DFT-PBEsol run on Rb3KCl4 (Pm-3m) finished: bulk modulus = 17 GPa [experiment: K0.25Rb0.75Cl (alloy, rock salt, Fm-3m): bulk modulus = 16.49 GPa (single crystal, 300 K, adiabatic, resonance)]
WC run on VNbCN (Pmm2, #25) finished: density of states within about 0.2 eV of the Fermi level = 0.705 states/eV per atom, mean Fermi velocity = 2.691 10⁵ m/s
DFT-r2SCAN run on WTaNb2C4 (P4/mmm) (remark: without LO-TO splitting) finished: highest zone-center phonon frequency = 605 cm⁻¹
DFT-PBEsol run on Li2O (Fm-3m, #225), at 2.5 gigapascals finished: Poisson's ratio (Hill average) = 0.178, longitudinal speed of sound in a polycrystal = 9.638 km/s, transverse speed of sound in a polycrystal = 6.032 km/s, elastic Debye temperature = 996.8 K
PET-OMAD-S (machine-learned potential) run on ordered MgSe0.75S0.25 (Pm-3m, #221) finished: formation energy = -1.31 eV per atom
EAM (force field) run on TiMo3 (P4/mmm, #123) finished: lowest optical phonon at the zone centre (negative if imaginary) = 152.3 cm⁻¹
HSE06@PBE run on zincblende BP, at 5 gigapascals finished: theoretical smallest direct gap = 4.375 eV [experiment: BP (F-43m): smallest direct gap = 4.25 eV (film, photo- and electroreflectance)]
DFT-r2SCAN run on TiB2 (P6/mmm), on the lattice of MgB2 finished: density of states within about 0.2 eV of the Fermi level = 0.135 states/eV per atom, shear modulus (Hill average) = 196.5 GPa, Young's modulus (Hill average) = 420.2 GPa, elastic constant C11 = 528.9 GPa, elastic constant C12 = 38.16 GPa, elastic constant C13 = 23.28 GPa [experiment: unstrained TiB2 (P6/mmm): shear modulus = 230 GPa (300 K), Young's modulus = 529 GPa (ceramic), C12 = 48.98 GPa (single crystal, 300 K); unstrained TiB2 (hexagonal, P6/mmm): C11 = 690 GPa (single crystal, 298 K), C13 = 101 GPa]
SevenNet-0 (machine-learned potential) run on TaWMoP3 (P3m1, #156) finished: elastic constant C44 = 101.5 GPa, Poisson's ratio (Hill average) = 0.370, longitudinal speed of sound in a polycrystal = 5.468 km/s, transverse speed of sound in a polycrystal = 2.483 km/s, elastic Debye temperature = 337.8 K
DFT (LDA) run on ordered In0.5Al0.5Sb (P-4m2, #115), -2.25% biaxial strain parallel to (001), zero out-of-plane strain finished: energy relative to the unstrained cell = 12.10 meV/atom, mean in-plane stress, positive in tension = -2.910 GPa
HSE06@PBE run on wurtzite ZnO (P63mc), -1% uniaxial strain along [0001] finished: theoretical smallest direct gap = 2.598 eV [experiment: unstrained ZnO (P63mc): band gap = 3.35 eV (300 K)]
GFN1-xTB (tight binding) run on 3C-SiC (F-43m, #216), under uniaxial strain of +1% in the [110] direction finished: volume = 11.3 Å³ per atom [experiment: unstrained SiC (F-43m): volume = 10.35 Å³/atom (diffraction)]
DFT-PBEsol run on IrHg2 (P4/mmm, #123) finished: density of states within about 0.2 eV of the Fermi level = 0.480 states/eV per atom, shear modulus (Hill average) = 53.04 GPa, Young's modulus (Hill average) = 140.0 GPa, elastic constant C11 = 227.6 GPa, elastic constant C12 = 37.98 GPa, elastic constant C13 = 102.8 GPa
DFT-PBEsol run on wurtzite CdS (P63mc), at 4 GPa finished: lowest optical phonon at the zone centre (negative if imaginary) = 32.11 cm⁻¹, mean lattice thermal conductivity at 300 K = 7.239 W/(m K), lattice thermal conductivity across the c axis at 300 K = 6.905 W/(m K), lattice thermal conductivity along the c axis at 300 K = 7.906 W/(m K), mean lattice thermal conductivity at 300 K with a single isotope of each element = 7.465 W/(m K) [experiment: CdS (P63mc) at ambient pressure: thermal conductivity = 20 W/(m K) (along c, 300 K); CdS (greenockite, P63mc) at ambient pressure: thermal conductivity = 14 W/(m K) (in the basal plane); CdS (wurtzite, P63mc) at ambient pressure: thermal conductivity = 16 W/(m K) (298 K)]
DFT-PBEsol run on AlB2N2P (I-4m2, #119) finished: volume = 9.3 Å³ per atom
PBE+D3(BJ) run on 2H-SnS2 (P-3m1), +1% biaxial strain in the (0001) plane, other dimensions held finished: theoretical smallest direct gap = 1.474 eV [experiment: unstrained SnS2 (CdI2 type, P-3m1): smallest direct gap = 2.88 eV (single crystal, forbidden direct transitions, optical absorption)]